Computed values

## Ag₂RhRu (P4/mmm, No. 123)
DFT (PBE) results
energy of formation: 0.67 eV/atom

## VHfSi₂ (Pmmm, No. 47)
DFT (PBE) results
energy of formation: -0.31 eV/atom

## Cr₃SiO₈ (Pmmm, No. 47), uniaxial strain ε = +1.6% along [001]
DFT (PBE) results
volume: 9.4 Å³/atom

## NbCoO₄ (Cmmm, No. 65), under 5 GPa pressure
DFT (PBEsol) results
volume: 9.8 Å³/atom
expt.: NbCoO4 (C2/m) at ambient pressure: volume 11.76 Å³/atom (diffraction)

## orthorhombic BTO, under uniaxial strain of +4.5% in the [100] direction, other dimensions fixed
GLLB-SC results
remark: doubtful
hole mass (harmonic mean over directions): 1.507 m_e

## HgInGaTe4 (I-4)
HSE06@PBE results
computed band gap: 1.18 eV

## Mg3CdO4 (Pm-3m), at 1.5 GPa
DFT (PBEsol) results
lowest optical phonon at the zone centre (negative if imaginary): 138.8 cm⁻¹
mean electronic relative permittivity: 3.933
long-wavelength refractive index (mean over directions): 1.983
birefringence (extraordinary less ordinary index): 0.000

## Nb₄S₆SeTe (P3m1, No. 156)
r²SCAN+rVV10 results
remark: doubtful
density of states within about 0.4 eV of the Fermi level: 0.700 states/eV per atom

## Al₃PtCoRu (P4mm, No. 99)
PET-OMat-S (machine-learned potential) results
remark: without LO-TO splitting
top optical phonon: 380 cm-1

## NbTaMo2 (Fm-3m)
DFT-LDA results
density of states within about 0.2 eV of the Fermi level: 0.584 states/eV per atom

## TaNbO5 (Pm), -0.75% uniaxial strain along [100]
MACE-MPA-0 (machine-learned potential) results
remark: doubtful
energy relative to the unstrained cell: 0.450 meV/atom
uniaxial stress, positive in tension: -1.341 GPa

## nickel(II) bromide (P-3m1, No. 164), starting from the octahedral 1T polytype
LDA (VWN) results
largest spin moment on one atom: 1.341 μB
expt.: NiBr2 (R-3m): ordered moment 2 μB (for Ni)